DFT results

BaSn5 in P6/mmm by r²SCAN -> calculated band gap 0.00 eV; vs experimental value: band gap 0 eV (hP6-BaSn5 type, a metal, no gap)
Li₂SnGeS₄ in I4̄2m by HSE -> calculated band gap 2.36 eV
CsAsS2O8 in P1 by HSE -> calculated band gap 6.36 eV
PbBi₂Po₂Te₂ in R3̄m by HSE -> calculated band gap 0.57 eV
AlRh(BO₃)₂ in R3̄ by r²SCAN -> calculated band gap 2.49 eV
Cu2AlBSe4 in I-4 by HSE -> calculated band gap 2.65 eV
cristobalite-type BAsO₄ in I4̄ by HSE -> calculated band gap 6.86 eV
orthorhombic PdS₂ by HSE06 with spin-orbit coupling -> calculated band gap 0.86 eV; vs experimental value: band gap 0.7 eV
In₂GaAlP₄ in I4̄2m by DD-RSH-CAM with spin-orbit coupling -> calculated band gap 2.22 eV; vs experimental value: Al0.25Ga0.25In0.5P (alloy, F-43m): band gap 2.25 eV (disordered alloy, at direct-indirect crossover composition)
Y2AsO3F3 in P-1 by HSE -> calculated band gap 5.50 eV
NaAuTe in Pmma by HSE -> calculated band gap 1.66 eV
Ho₂CBi in P6₃/mmc by r²SCAN (remark: 4f levels left out) -> calculated band gap 0.00 eV
BaGe₄ in I4/mmm by r²SCAN -> calculated band gap 0.00 eV
Pb₂SBr₂ in R3̄m by r2SCAN+rVV10 -> calculated band gap 1.73 eV
IrP₂ in P2₁/c by HSE -> calculated band gap 1.17 eV; vs experimental value: optical gap 1.0 eV (arsenopyrite, powder, 295 K, approximate, diffuse reflectance)
ZnAl₂SnAs₄ in I4̄ by DD-RSH-CAM with spin-orbit coupling -> calculated band gap 1.50 eV
Sn₃S₂Br₂ in C2/m by HSE -> calculated band gap 1.35 eV
TlIrCl₆ in R3̄ by rev-vdW-DF2 -> calculated band gap 0.00 eV
Li₂CuBr₂Cl in P3̄m1 by r2SCAN+rVV10 -> calculated band gap 1.95 eV
Mg₂ThSiN₄ in I4̄2m by HSE -> calculated band gap 3.78 eV
Li₆TiSi₂O₉ in Cmc2₁, start: r²SCAN by GW (G0W0 from r2SCAN) -> calculated band gap 7.29 eV
InTeCl in C2/m by HSE -> calculated band gap 1.64 eV
SrMg₂F₆ in Fm3̄m by HSE -> calculated band gap 9.25 eV
Na6Mg2(CO3)4(SO4) in Fd-3 by GW (G0W0 from r2SCAN) -> calculated band gap 8.57 eV
BeHCO in P3̄m1 by HSE -> calculated band gap 5.32 eV
KZnSb in P6₃/mmc by HSE -> calculated band gap 1.25 eV
RbGeI₃ in Cc by HSE -> calculated band gap 2.58 eV
Sr2Cu2Cl in P-6m2 by r²SCAN -> calculated band gap 0.00 eV
CaAlTaO₅ in C2/c by DD-r2SCANH with spin-orbit coupling -> calculated band gap 6.85 eV
NbCO₄ in Cmm2 by GGA-PBE -> calculated band gap 2.62 eV
KPd₂Se₃ in R3̄m by HSE -> calculated band gap 1.20 eV
rhombohedral LaWN₃ by HSE -> calculated band gap 2.03 eV; vs experimental value: band gap 1.2 eV (powder)